Computed values

| Compound | Symmetry | Functional | Heat of formation [eV/atom] | experiment |
|---|---|---|---|---|
| Ga2MgLi | I4/mmm | r²SCAN | -0.2 | - |
| LaCuGe | P63/mmc | r²SCAN | -0.7 | - |
| TcCl4 | P2/c | r2SCAN+rVV10 | -1.0 | - |
| AlRbGe2O6 | P-31m | r2SCAN+rVV10 | -2.3 | - |
| rhombohedral KNbO3 | R3m | r²SCAN | -2.8 | KNbO3 (orthorhombic perovskite, Amm2): formation enthalpy -1336 kJ/mol (powder, 298 K, oxide melt solution calorimetry with thermochemical cycle) |
| Sr7Mn2O10 | R-3m | r²SCAN | -2.7 | - |
| Cu3BSe4 | I-42m | HSEsol | -0.2 | - |
| Sc2YGdO6 | Pmc2_1 | PBE | -3.5 | - |
| Ga8CeRb | I4_1/amd | r²SCAN | -0.3 | - |
| RbYb2Br5 | I4/mcm | r2SCAN+rVV10 | -2.1 | - |
| InCo4Y | F-43m | r²SCAN | -0.1 | - |
| Na2Cu2ZrS4 | C2/m | r2SCAN+rVV10 | -1.2 | - |